When AuAgTe4 (P2/c) is measured, the volume is 27.76 Å³/atom (diffraction). PET-OMAD-S (machine-learned potential) gives AuAgTe4 [P2/c] a volume of 26.4 Å³/atom.
HISS predicts that ScAuCo4 [F-43m] has a volume of 14.3 Å³/atom.
SevenNet-l3i5 (machine-learned potential) predicts that CdLaPt2Al2 [P-3m1] has a volume of 20.1 Å³/atom.
DFT-r2SCAN predicts that Lu2RhNi3 [R-3m] has a volume of 15.0 Å³/atom.
optB86b-vdW predicts that RuCuAl4 [R-3m] has a volume of 16.5 Å³/atom.
LAK predicts that MoMnFeAl [P4mm] (+1.2% biaxial strain in the (100) plane) has a volume of 13.1 Å³/atom.
DFT-PBEsol predicts that HfNb2Ni6Ga3 [Immm] has a volume of 13.1 Å³/atom.
DFT (LDA) gives ZrTe2 [R-3m] (at 4.5 GPa) a volume of 26.3 Å³/atom.